DFT results

PBE+D3(BJ) run on TaWS3Se (P3m1) finished: electronic DOS in a window of about ±0.2 eV centered on the Fermi energy = 0.408 states/eV per atom, isotropically averaged Drude plasma energy = 2.311 eV, in-plane Drude plasma frequency = 2.708 eV, c-axis Drude plasma frequency = 1.162 eV, ⟨ρλ⟩ (orientational average) = 28.71 10⁻¹⁶ Ω m², ρλ perpendicular to the c-axis = 20.57 10⁻¹⁶ Ω m²
DFT (LDA) run on Ge (Ia-3) finished: cell volume per atom = 21 Å^3/atom [experiment: Ge (Fd-3m): volume 22.64 Å³/atom (298 K, diffraction)]